Calculations on F6PbPt in No. 148 with PET-MAD-S 1.6 (machine-learned potential) yield a mean atomic volume of 15.7 A^3/atom.
With PET-OMat-S (machine-learned potential), we obtain for α-germanium(IV) nitride ((11-20) plane strained biaxially by +3.6%) a mean atomic volume of 13.4 A^3/atom.
Calculations on Ba2BiNbO6 in No. 12 (uniaxially strained by +1.6% along [001]) with DFT-PBEsol yield a mean atomic volume of 15.6 A^3/atom.
Calculations on Hf2PtS6 in P-3m1 (+1% uniaxial strain along [11-20]) with HSE06+D3 yield a mean atomic volume of 21.5 A^3/atom.
Experimentally, RuO2 (P42/mnm) has a volume of 10.46 Å³/atom (diffraction). With SevenNet-l3i5 (machine-learned potential), we obtain for ruthenium(IV) oxide in No. 136 a mean atomic volume of 10.8 A^3/atom.
With SevenNet-0 (machine-learned potential), we obtain for ordered Mg0.25Zn0.75Se0.5Te0.5 in No. 156 ((0001) plane strained biaxially by -2.4%) a mean atomic volume of 26.8 A^3/atom.
Calculations on Si6Ta2Zr in No. 21 with DFT-PBEsol yield a mean atomic volume of 14.9 A^3/atom.
Experiment gives Bi2CaMg2 (P-3m1) a volume of 29.76 Å³/atom (diffraction). With r2SCAN-L, we obtain for Bi2CaMg2 in No. 164 a mean atomic volume of 29.8 A^3/atom.
Measurements on unstrained Ga2O3 (C2/m) find a volume of 10.44 Å³/atom (273 K, diffraction). Calculations on alpha-Ga2O3 in R-3c (-1.2% biaxial strain in the (10-10) plane) with DFT (r2SCAN) yield a mean atomic volume of 9.5 A^3/atom.
Calculations on HfN2OZr in No. 107 (at 12 GPa) with DFT (r2SCAN) yield a mean atomic volume of 16.4 A^3/atom.
Calculations on Pb3Se4Sn in No. 166 with GFN1-xTB (tight binding) yield a mean atomic volume of 25.0 A^3/atom.
In experiments on unstrained CaAl2O4 (P21/c), the volume is 12.76 Å³/atom (diffraction). Calculations on monocalcium aluminate in No. 11 ((001) plane strained biaxially by -0.8%) with hybrid DFT (HSE06) yield a mean atomic volume of 10.2 A^3/atom.
With DFT-PBEsol, we obtain for BIn3N5Sc in No. 160 a mean atomic volume of 13.5 A^3/atom.
With r2SCAN+rVV10, we obtain for ordered Mg0.25Zn0.75ZrRh in No. 107 a mean atomic volume of 16.5 A^3/atom.
With DFT (r2SCAN), we obtain for InLaPdPt in No. 160 a mean atomic volume of 22.3 A^3/atom.
Calculations on BiInS3 in Cmc21 with rVV10 yield a mean atomic volume of 27.6 A^3/atom.
Calculations on Fe2MnSn in No. 225 with DFT (r2SCAN) (remark: not the ground state; doubtful) yield a mean atomic volume of 14.1 A^3/atom.
With DFT-PBEsol, we obtain for Co4FeGe3 in No. 123 a mean atomic volume of 11.7 A^3/atom.
With DFT-PBEsol, we obtain for COScY in No. 186 a mean atomic volume of 15.0 A^3/atom.
When Sb2Te3 (R-3m) is measured, the volume is 31.97 Å³/atom (302 K, diffraction). With vdW-DF2, we obtain for rhombohedral antimony(III) telluride a mean atomic volume of 37.9 A^3/atom.
Calculations on CoNZn3 in No. 123 (uniaxially strained by -2% along [001]) with DFT (r2SCAN) yield a mean atomic volume of 12.4 A^3/atom.
Calculations on Ni2RhSc3 in No. 123 with vdW-DF yield a mean atomic volume of 16.5 A^3/atom.
With DFT (LDA), we obtain for NbNi2Zn in No. 123 a mean atomic volume of 12.2 A^3/atom.
Experimentally, AgC2N3 (Pnma) has a volume of 14.53 Å³/atom (diffraction). Calculations on silver dicyanamide in No. 63 with HSE06+D3 yield a mean atomic volume of 15.5 A^3/atom.
Calculations on ScPdCuGe2 in I-4m2 (-3.6% biaxial strain in the (001) plane) with DFT (r2SCAN) yield a mean atomic volume of 15.8 A^3/atom.
With DFT-PBEsol, we obtain for C3V2W in No. 8 a mean atomic volume of 9.5 A^3/atom.
With B3LYP, we obtain for Cl4H2KTl in No. 97 a mean atomic volume of 26.5 A^3/atom.
In experiments on TlInTe2 (I4/mcm), the volume is 32.28 Å³/atom (diffraction). Calculations on TlSe-type thallium indium ditelluride with DFT (r2SCAN) yield a mean atomic volume of 34.1 A^3/atom.
Calculations on GaMoNbSc in No. 99 ((110) plane strained biaxially by -0.5%) with r2SCAN-L yield a mean atomic volume of 17.5 A^3/atom.
With DFT (LDA), we obtain for AgCdSn in No. 107 a mean atomic volume of 20.4 A^3/atom.
Calculations on YAu2Ge2 in I4/mmm (at 3 GPa) with r2SCAN+SOC yield a mean atomic volume of 19.1 A^3/atom.
With r2SCAN+rVV10, we obtain for SSeW in No. 160 ((0001) plane strained biaxially by +1.5%) a mean atomic volume of 19.7 A^3/atom.